{"compound": "SrAg2Se2", "space_group": "P-3m1", "method": "PBEsol", "volume [Å³/atom]": 23.8}
{"compound": "SrHfSi2O7", "space_group": "Cmcm", "method": "SevenNet-l3i5+D3(BJ) (machine-learned potential)", "volume [Å³/atom]": 13.0}
{"compound": "MgCu2In", "space_group": "P4/mmm", "method": "rev-vdW-DF2", "formation energy [eV/atom]": -0.04}
{"compound": "ordered Ta0.5Nb1.5CAs", "space_group": "P3m1", "system": "lattice parameters set to TaNb3C2P2 values", "method": "HSE06", "density of states within about 0.2 eV of the Fermi level [states/eV per atom]": 0.256}
{"compound": "YAlO3 (yttrium monoaluminate)", "space_group": "Pnma", "system": "under uniaxial strain of +1.2% in the [100] direction", "method": "PBEsol", "volume [Å³/atom]": 10.2, "measured": "unstrained YAlO3 (P63/mmc): volume = 12.34 Å³/atom (diffraction)"}
{"compound": "CsRbK2Au2Sb2", "space_group": "Pm", "system": "-1.5% biaxial strain in the (001) plane", "method": "r2SCAN", "volume [Å³/atom]": 37.0}
{"compound": "YAgTe2", "space_group": "C2/m", "method": "EV93", "remark": "doubtful", "mean electron effective mass [m_e]": 0.52}
{"compound": "CsLuSTe", "space_group": "R3m", "system": "lattice parameters set to CsLaSTe values", "method": "r2SCANh", "calculated smallest direct gap [eV]": 2.860}
{"compound": "hR24-tungsten triboride", "space_group": "R-3m", "method": "HISS+SOC", "elastic constant C33 [GPa]": 528.1, "elastic constant C44 [GPa]": 306.0, "Poisson's ratio (Hill average)": 0.163, "longitudinal speed of sound in a polycrystal [km/s]": 8.329, "transverse speed of sound in a polycrystal [km/s]": 5.284, "elastic Debye temperature [K]": 832.9}
{"compound": "V3Cr4W5", "space_group": "Imm2", "method": "r2SCAN+rVV10", "volume [Å³/atom]": 13.7}
{"compound": "IrGe", "space_group": "Pnma", "method": "r2SCAN-L", "density of states within about 0.4 eV of the Fermi level [states/eV per atom]": 0.507}
{"compound": "LaSc2AlN4", "space_group": "R3m", "method": "rVV10", "density of states within about 0.2 eV of the Fermi level [states/eV per atom]": 0.036}